Computed values

According to HSE06, ScGa3Al3N7 (Cm) (-4.5% uniaxial strain along [010], other dimensions held) has a computed smallest direct gap of 4.159 eV.
At the LDA+U level, monoclinic Ge1 O4 Ti1 (Cm, monoclinic) shows a computed smallest direct gap of 3.082 eV.
According to HSEsol, Ca3SiO (Pnma) has a computed smallest direct gap of 0.589 eV. In experiments on it, the band gap is 0.87 eV (powder, diffuse reflectance).
At the DD-r²SCANH level, monoclinic K4 Ni1 Pd1 S4 (C2/m, monoclinic) (-3.6% biaxial (001) strain at constant perpendicular cell length) shows a computed smallest direct gap of 3.130 eV.
According to HSE06, tetragonal Mg2 N4 Si1 Sn1 (I4̄2m, tetragonal) has a computed smallest direct gap of 3.264 eV and a hole mass (harmonic mean over directions) of 1.319 m_e.
At the HSE06 level, Cd2Hg4S3Se3 (P3m1) (+3.6% biaxial strain in the (0001) plane, other dimensions held) shows a computed smallest direct gap of 0.305 eV.
At the evGW0@PBEsol level, cubic Bi1 Br6 Cs2 In1 (Fm3̄m, cubic) (+2% (001) biaxial strain) shows a computed smallest direct gap of 1.933 eV.
According to DD-RSH-CAM, monoclinic Ga1 K3 P2 (C2/c, monoclinic) has a computed smallest direct gap of 2.906 eV.
According to rSCAN, tetragonal Al2 Cu1 P1 Se2 (I4̄m2, tetragonal) has a computed smallest direct gap of 1.333 eV.
At the LDA (VWN) level, cubic Ca1 O4 Y2 (Fd3̄m, cubic) shows a computed smallest direct gap of 4.220 eV.
According to HSE06, trigonal Ge1 Hg1 S1 (P3m1, trigonal) has a computed smallest direct gap of 1.722 eV.
According to HSE06, PbCd2SeTe2 (P3m1) (at 2 GPa) has a computed smallest direct gap of 1.238 eV.